Computed values

HSE06 predicts that a (100) film of Ti3Ru4Al (about 9 Å thick ({110} on the underlying cubic axes), with Ag for the outermost Al) has a computed energy band gap of 0.00 eV. HSE06 gives vanadium gallium carbide (V3GaC) (Cmcm, No. 63) a computed energy band gap of 0.00 eV. r2SCAN gives ordered RbLiZn0.5Cd0.5Se2 (C222, No. 21) a computed energy band gap of 2.24 eV. HSE06 predicts that the (110) surface of Ta8Ni (I4/mmm) (6.7 Å film) has a computed energy band gap of 0.00 eV. PBEsol predicts that the intermetallic Sc2Ag3Ga2 (110) surface (Cmmm, No. 65) (12.0 Å thick film) has a computed energy band gap of 0.00 eV. HSE03 predicts that ErSCl (Pmmn) has a computed energy band gap of 3.39 eV. HSE06 predicts that the (0001) surface of GaP (R-3m) (12.7 Å film) (remark: doubtful: the k-mesh, or the interpolation on it, may be too coarse) has a computed energy band gap of 0.00 eV. Measurements on GaP (F-43m) find a band gap of 2.24 eV (p-type). AM05 predicts that the (110) surface of BaCaAu2 (P4/mmm) (10.6 Å film) has a computed energy band gap of 0.00 eV. N12 gives a sheet of 1T-TaTe2 (P-3m1) (1 layer) a computed energy band gap of 0.00 eV. Experiment gives bulk TaTe2 (C2/m) a band gap of 0 eV (metallic, no gap). optB88-vdW gives the intermetallic V4Rh (010) surface (C2/m, No. 12) (8.3 Å thick film) a computed energy band gap of 0.00 eV. PBEsol predicts that Nb2TiVS5O3 (Cm, No. 8) has a computed energy band gap of 0.00 eV. r2SCAN+SOC predicts that the intermetallic NbRuRhAl (110) surface (P4mm, No. 99) (8.5 Å thick film) has a computed energy band gap of 0.00 eV. r2SCAN gives Sc3BiSeS5 (P21/m, No. 11) a computed energy band gap of 1.75 eV. HSE06 gives calcium platinum germanide (CaPtGe) (Imm2, No. 44) a computed energy band gap of 0.00 eV. r2SCAN gives ordered Na0.5Li0.5In0.5Ga0.5S2 (I-4, No. 82) a computed energy band gap of 3.02 eV. HISS gives intermetallic AuAg2In (I-4m2, No. 119) a computed energy band gap of 0.00 eV. mBEEF gives Pd2AuBi4 (R-3m) a computed energy band gap of 0.00 eV. HSE12 gives ordered AlP0.5Sb0.5 (Pmn21, No. 31) a computed energy band gap of 1.33 eV. CAM-B3LYP gives Rb3K3Cd6AsP5 (P31m, No. 157) a computed energy band gap of 3.30 eV. LDA gives the (100) surface of LaRuGe (P4/nmm) (12.9 Å film) a computed energy band gap of 0.00 eV. MVS predicts that the intermetallic WRu2 (001) surface (I41/amd, No. 141) (5.9 Å thick film) has a computed energy band gap of 0.00 eV. r2SCAN predicts that the (001) surface of V2Au (C2/m) (11.8 Å film) has a computed energy band gap of 0.00 eV. mBJ predicts that LaYSi2O7 (C2, No. 5) has a computed energy band gap of 5.01 eV. N12-SX gives Mg2CdSe3 (Cc) a computed energy band gap of 3.00 eV. HISS predicts that YScO3 (Pnma) has a computed energy band gap of 7.31 eV. In the lab, YScO3 (phase not stated) shows a band gap of 5.8 eV (film, co-sputtered on Ge). SCAN predicts that YLuS2Te (C2, No. 5) has a computed energy band gap of 2.09 eV. HSE06 predicts that a film, in (010) orientation, of manganese palladium telluride (MnPdTe4) (~8 Å slab cut parallel to {11-20} of the hexagonal parent structure, with Fe occupying the outermost Mn sites) has a computed energy band gap of 0.00 eV. HISS gives the (001) facet of barium tantalum oxide (Ba2TaO4) (I4/mmm, No. 139) (13.3 Å thick film) a computed energy band gap of 0.00 eV. r2SCAN predicts that the (100) facet of hafnium ruthenium germanide (Hf2RuGe2) (P4/mbm, No. 127) (12.8 Å thick film) has a computed energy band gap of 0.00 eV. HSE12s predicts that Mg3BN3 (P4/mmm, No. 123) has a computed energy band gap of 1.36 eV. PBEsol predicts that the (100) facet of strontium indium iodide (SrIn2I4) (C2/m, No. 12) (12.2 Å thick film) has a computed energy band gap of 2.33 eV. HSE06 gives ordered Ba0.5Sr0.5Al (Cmcm, No. 63) a computed energy band gap of 0.00 eV.